FeRb3H6 (Fm-3m, no. 225) was studied in MACE-MPA-0 (machine-learned potential), where its B0 equals 26 GPa.

InMn2Rh3 (P4/mmm) (-1.6% uniaxial strain along [001]) was studied in BLYP, where its net magnetic moment μ equals 1.38 μB per atom.

RuPd3Ge2Si2 (P4mm) (+1.5% biaxial strain in the (001) plane) was studied in DFT-r2SCAN, where its net magnetic moment μ equals 0.07 μB per atom.

Within r2SCAN+SOC, ZrCuLa3S7 (P6_3, no. 173) is found to have a harmonic mean of the directional hole effective masses of 1.649 mₑ.

Within PBEsol+SOC, Cu2USi2 (P4/nmm, no. 129) is found to have a DOS within ~0.2 eV of EF of 1.464 states/eV per atom, a maximum spin magnetic moment on a single atom of 1.635 μ_B and a magnitude of the largest atomic orbital magnetic moment of 2.327 μ_B. In the lab, Cu2USi2 (I4/mmm) shows an ordered moment of 2 μB (for U, neutron powder diffraction).

C5H8BrIN2OSe (P-1, no. 2) was studied in DFT-r2SCAN (remark: doubtful: it includes the strain energy of another functional's geometry), where its formation energy per atom equals -0.30 eV per atom.

Within DFT-r2SCAN, Na3K2Br5 (C2/m, no. 12) is found to have an avg. NN distance at the K site (7 neighbors) of 3.381 Å.

GaInP2 (P3m1, no. 156) (-1.5% (0001) biaxial strain) was studied in DFT-HSE06, where its theoretical band gap Eg equals 1.58 eV. In the lab, unstrained GaInP2 (phase not stated) shows a band gap of 1.8 eV.

Within HSE12s, Ta7Pt6 (R-3m) is found to have a V/N of 16.6 Å³ per atom.

AlTi4C2N3 (R3m, no. 160) was studied in DFT-r2SCAN, where its DOS within ~0.2 eV of EF equals 0.290 states/eV per atom.

Bi2Sb2STe5 (P2/m) (+1.5% biaxial strain in the (001) plane) was studied in TASK, where its theoretical minimum direct band gap equals 0.562 eV.

Within DFT-r2SCAN, AlB2-type WB2 is found to have a DOS within ~0.4 eV of EF of 0.421 states/eV per atom.

Pd6AuCr (P4/mmm, no. 123) was studied in DFT-r2SCAN (remark: not the ground state), where its DOS within ~0.2 eV of EF equals 1.306 states/eV per atom, its degree of spin polarisation around EF equals 30.76 % and its maximum spin magnetic moment on a single atom equals 3.277 μ_B.

LaGaN2 (P3121) (-3.6% uniaxial strain along [0001]) was studied in TASK, where its average electron effective mass equals 1.12 mₑ.

Within DFT-HSE06, TiIn2FCl4 (P4/mmm, no. 123) is found to have a density of 3.229 g/cc, a mean nearest-neighbour distance of 2.540 Å, a unit-cell edge length a of 7.556 Å, a length of lattice vector c of 3.948 Å and an avg. NN distance at the In site (16 neighbors) of 3.697 Å.

Within DFT-r2SCAN, SrBaSbBr (R3m, no. 160) (at the lattice parameters of BaSrSbI) is found to have an elastic constant C33 of 23.48 GPa, an elastic constant C44 of 3.57 GPa, a ν_VRH of 0.375, a vL (polycrystal) of 2.279 km/s, a transverse sound velocity vt of the polycrystalline aggregate of 1.018 km/s and a θD^el of 97.34 K.

HgRbBr3 (Pm-3m, no. 221) was studied in DFT (LDA), where its DOS within ~0.2 eV of EF equals 0.179 states/eV per atom.

Al4V (Im-3m, no. 229) was studied in DFT-PBEsol, where its V/N equals 19.6 Å³ per atom.

Within DFT-PBEsol, Ga2Co3IrMn2 (P-4m2, no. 115) is found to have a net magnetic moment μ of 1.02 μB per atom.

Within r2SCAN-L, Ag2SnGeSi2P6 (P1) (P1 order with 43% unlike pairs) (remark: doubtful: it includes the strain energy of another functional's geometry) is found to have an energy per atom referenced to the P1-ordered phase with 71% unlike pairs of -3.709 meV atom⁻¹.

RbTe (P-62m, no. 189) (2 GPa) was studied in GLLB-SC, where its harmonic mean of the directional hole effective masses equals 1.339 mₑ.

Within DFT-HSE06, Y2Zr2S7 (Fd-3m) is found to have a theoretical band gap Eg of 1.68 eV.

AlNaS2 (R-3m, no. 166) was studied in PBEsol+U (remark: doubtful), where its harmonic mean of the directional hole effective masses equals 0.741 mₑ.

Within optB88-vdW, monteponite (CdO) is found to have a V/N of 13.2 Å³ per atom. When it is measured, the volume is 12.94 Å³/atom (diffraction).